Simulation summary

Q: What does PBEsol give for ordered LiGa0.5Al0.5O2 (No. 7)?
A: The m_e* is 0.44 mₑ.

Task: estimate the PBEsol result for Pb3S2Se (P-3m1) (remark: doubtful).
Answer: m_e* 0.12 mₑ

Experiment gives CSi (F-43m) a hole mass of 0.45 m_e (3C).
Q: What does LDA give for 3C-CSi (No. 216)?
A: The direction-averaged hole mass m_h (harmonic mean) is 0.505 mₑ.

Task: estimate the HSE06@PBE result for Br12Cs4GaNb (No. 166) (in the Cs4InNbBr12 lattice).
Answer: theoretical min. direct gap 1.864 eV

Q: What does WC give for a sheet of BiSbTa2O4S4?
A: The theoretical bandgap energy is 2.1 eV.

Q: What does PBEsol give for Fe4O12TeW (No. 65) (in the Fe4TeSeO12 lattice)?
A: The average DOS within approximately ±0.4 eV of the Fermi level is 0.471 states/eV per atom, the spin polarization near the Fermi level is -56.30 % and the maximum site-projected spin moment is 0.925 μB.

Experimentally, PtSn4 (Ccce) has a = 6.421, b = 11.359, c = 6.377 Å (orthorhombic PtSn4 type, single crystal, 300 K, Ccca setting, single-crystal X-ray diffraction, on the paper's own axes).
Q: What does r2SCAN give for PtSn4 (No. 68)?
A: The lattice parameter a is 6.469 Å, the cell length b is 11.53 Å, the unit-cell edge length c is 6.436 Å, the density is 9.273 g/cm3, the mean nearest-neighbor separation is 2.801 Å and the smallest first-neighbour distance of tin is 2.801 Å.

Q: What does PET-OMat-S (machine-learned potential) give for C4MoTi2Zr (No. 12) (+1.5% isotropic strain within the (001) plane)?
A: The volume per atom is 11 Å³ per atom.

Q: What does PBEsol give for O6PbSr2Zr (No. 225) (remark: doubtful)?
A: The direction-averaged hole mass m_h (harmonic mean) is 1.244 mₑ.

In the lab, AsGa (cubic, F-43m) shows a density of 5.32 g/cm³ (298 K).
Task: estimate the PBE result for wurtzite AsGa (remark: doubtful).
Answer: density 5.055 g/cm3

Q: What does WC give for spinel Co2GeO4?
A: The magnetic moment is 0.9 μ_B/atom.

Task: estimate the LDA result for HfSe2 (Pa-3) (at 2 GPa).
Answer: volume per atom 22 Å³ per atom